Compound & Symmetry & System & Functional & Remark & Result & experimental value \\
\hline
monoclinic lutetium lithium fluoride (LiLuF$_4$) & P2/c & - & DFT-PBEsol & - & transverse speed of sound in a polycrystal 1.986 km/s; elastic Debye temperature 297.2 K & - \\
rhombohedral WHfCSi & R3m & - & DFT-r2SCAN & - & energy of formation -0.32 eV per atom & - \\
Li3VO4 & I-43m & - & GW (G0W0@r2SCAN) & - & computed smallest direct gap 4.707 eV & Li3VO4 (Pmn21): optical gap = 3.87 eV (single crystal, UV-visible transmission edge) \\
triclinic C$_{12}$H$_{10}$Br$_2$CdN$_2$O$_4$ & P$\bar{1}$ & - & rVV10 & - & energy of formation -0.45 eV per atom & - \\
BaZnPbGa2 & Imm2 & - & rMS-RPBEl & - & volume 25.5 Å³ per atom & - \\
tetragonal Cs$_3$H$_2$F & I4/mmm & - & DFT-r2SCAN & - & onset of strong absorption (10 per μm) 4.113 eV; reflectance at 589 nm 7.326 %; refractive index at 589 nm 1.742; extinction coefficient at 589 nm 0.000; refractive index at 193 nm 1.638; extinction coefficient at 193 nm 0.410 & - \\
orthorhombic HgAgSI & Pmma & (001)-plane biaxial strain: +0.8% & DFT (LDA) & - & computed band gap 1.09 eV & - \\
hexagonal MnNiGe (manganese nickel germanide) & P6$_3$/mmc & - & DFT (LDA) & - & density of states within about 0.2 eV of the Fermi level 0.647 states/eV per atom; spin polarisation near the Fermi level -11.26 %; largest spin moment on one atom 2.312 μB; magnetocrystalline anisotropy (positive for an easy axis) 0.021 meV/atom; magnetocrystalline anisotropy per volume (positive for an easy axis) 0.298 MJ/m³; orbital moment of the most magnetic element 0.016 μB & - \\
monoclinic Sr$_2$CaIrO$_6$ (strontium calcium iridium oxide) & P2$_1$/c & - & DFT-PBEsol & not the ground state & volume 13.5 Å³ per atom & - \\
hexagonal MgHf$_2$B$_6$ (magnesium hafnium boride) & P6/mmm & same cell size and shape as MgTi$_2$B$_6$ & PET-OMat-S (machine-learned potential) & - & bulk modulus 321 GPa & - \\
cubic BaMoS$_3$ (barium molybdenum sulfide) & Pm$\bar{3}$m & - & PBEsol+DMFT & - & largest lasting moment of a d shell in the paramagnet 0.441 μB; largest instantaneous moment of a d shell 1.873 μB; mass enhancement of the quasiparticles 1.321 & - \\
perfluoronaphthalene (C$_{10}$F$_8$) & - & +1.6% uniaxial strain parallel to [010] & rVV10 & - & volume 12.0 Å³ per atom & unstrained C10F8 (P21/c): volume = 11.76 Å³/atom (100 K, diffraction) \\
trigonal Zr$_6$Ge$_2$N & P$\bar{3}$1m & (11$\bar{2}$0)-plane biaxial strain: -1% & DFT-r2SCAN & - & lattice constant a 6.228 Å; lattice constant c 5.389 Å; density 6.413 g/cm³; mean distance to the nearest neighbour 2.405 Å; shortest distance from N to its first shell of neighbours 2.341 Å; longest distance from N to its first shell of neighbours 2.344 Å & - \\
α-uranic oxide & P$\bar{3}$m1 & - & DFT-HSE06 & - & computed band gap 3.09 eV & UO3 (P-3m1): band gap = 2.26 eV (film, UV-vis spectroscopy) \\
trigonal Cd$_4$Hg$_2$S$_3$Se$_3$ & P3m1 & (0001)-plane biaxial strain: -0.8% & B3LYP & - & computed band gap 1.25 eV & - \\
cubic argon (Ar) & Im$\bar{3}$m & 2 GPa & optB86b-vdW & - & mean electron mass 0.51 electron masses & Ar (solid, Fm-3m) at ambient pressure: electron mass = 0.45 m_e (from Wannier series of CH3I impurity, impurity exciton spectra) \\
Ta5W2 & C2/m & - & DFT (LDA) & - & density of states within about 0.2 eV of the Fermi level 0.934 states/eV per atom & - \\
LiRuO3 & R-3c & - & WC & - & density of states within about 0.4 eV of the Fermi level 0.614 states/eV per atom & - \\
BaSrCaFeO6 & P42/mmc & - & DFT-PBEsol & - & net moment 0.40 μB per atom & - \\
NiPdSi & P4/nmm & - & DFT-r2SCAN & - & energy of formation -0.49 eV per atom & - \\
D019 InNi$_3$ & - & - & DFT-HSE06 & - & density of states within about 0.2 eV of the Fermi level 0.379 states/eV per atom; spin polarisation near the Fermi level -34.81 %; largest spin moment on one atom 0.668 μB & - \\
rhombohedral ZnHg$_4$SeTe$_4$ & R3m & -0.5% uniaxial strain parallel to [0001] & DFT-r2SCAN & - & mean transverse strain 0.155 % & - \\
orthorhombic TiZnCu$_2$S$_2$Se$_2$ & Fmm2 & - & DFT-HSE06 & - & computed band gap 1.34 eV & - \\
trigonal CaRh$_2$S$_6$ (calcium rhodium sulfide) & P$\bar{3}$1m & - & DFT-r2SCAN & - & energy of formation -0.66 eV per atom & - \\